First-principles data

At the r²SCAN level, CdZn2Se3 [I-4m2] shows a lattice constant a of 4.095 Å and a lattice constant c of 17.63 Å.
At the r²SCAN level, Mg14InGa [P4/mmm] shows a lattice constant a of 6.288 Å and a lattice constant c of 8.882 Å.
According to r²SCAN, V2PtSi2 [P4/mbm] has a lattice constant a of 6.195 Å, a lattice constant c of 3.484 Å, a density of 8.773 g/cm³, a mean distance to the nearest neighbour of 2.398 Å and a shortest distance between two atoms of 2.301 Å.
According to r²SCAN, HfPd3Ga2 [P-3m1] has a lattice constant a of 4.437 Å and a lattice constant c of 11.06 Å.
According to r2SCAN+D3(BJ), Hf2Pt2S3Se5 [P3m1] has a lattice constant a of 3.673 Å and a lattice constant c of 23.04 Å.
At the r²SCAN level, Pt4Cu3Al [C2/m] shows a lattice constant a of 5.621 Å, a lattice constant b of 5.617 Å and a lattice constant c of 7.433 Å.
At the r²SCAN level, Ge substituting for Nb in fergusonite LuNbO4 [C2/c] (1 in 4) shows a lattice constant a of 7.351 Å, a lattice constant b of 10.78 Å, a lattice constant c of 5.164 Å, a mean distance from the doped site to its 4 nearest neighbours of 1.782 Å and a change in volume per atom of -1.091 %.
According to PBEsol, CaV2O5 [Pmmn] has a lattice constant a of 3.556 Å, a lattice constant b of 11.27 Å and a lattice constant c of 4.883 Å. In experiments on it, a = 3.6 Å (X-ray diffraction, on the paper's own axes).
According to r²SCAN, Nb3W4 [R3] has a lattice constant a of 12.04 Å and a lattice constant c of 2.782 Å.
At the r²SCAN level, stannite Cu2HgGeS4 shows a lattice constant a of 5.512 Å and a lattice constant c of 10.48 Å. Experimentally, Cu2HgGeS4 (I-42m) has a = 5.48, c = 10.532 Å (powder X-ray diffraction).
According to r²SCAN, a Pt substitutional on Ag (next to 8 Ca) in Ca6IrAg5 [C2/m] (sublattice concentration 1/15) has a lattice constant a of 5.100 Å, a lattice constant b of 15.31 Å, a lattice constant c of 7.282 Å, a mean distance from the doped site to its 8 nearest neighbours of 3.041 Å and a change in volume per atom of -0.992 %.
According to HSE06, BaYb2NiO5 [Immm] (remark: doubtful: the pseudopotential, basis or grid may have caused an error) has a lattice constant a of 3.729 Å, a lattice constant b of 5.658 Å, a lattice constant c of 11.13 Å, a density of 8.799 g/cm³, a mean distance to the nearest neighbour of 2.177 Å and a mean distance from Yb to its 7 nearest neighbours of 2.304 Å. In experiments on it, a = 3.745, b = 5.707, c = 11.04 Å (diffraction, on the paper's own axes).
According to HSE06, Pb3SnS4 [Pmn21] has a lattice constant a of 11.88 Å, a lattice constant b of 6.139 Å and a lattice constant c of 5.995 Å.
According to r²SCAN, Rb2Cd2OSe2 [C2/m] has a lattice constant a of 13.21 Å, a lattice constant b of 4.299 Å and a lattice constant c of 7.856 Å.
At the r²SCAN level, a Zr substitutional on Sr (next to 10 Ag and 8 Zn) in Sr2Ag5Zn5 [Pmmm] (sublattice concentration 1/4) shows a lattice constant a of 4.486 Å, a lattice constant b of 5.382 Å, a lattice constant c of 9.520 Å, a mean distance from the doped site to its 18 nearest neighbours of 3.343 Å and a change in volume per atom of -3.729 %.
According to r²SCAN, Ir2CuAl4 [R-3m] has a lattice constant a of 4.212 Å, a lattice constant c of 19.96 Å, a density of 9.027 g/cm³, a mean distance to the nearest neighbour of 2.503 Å and a shortest distance between two atoms of 2.477 Å.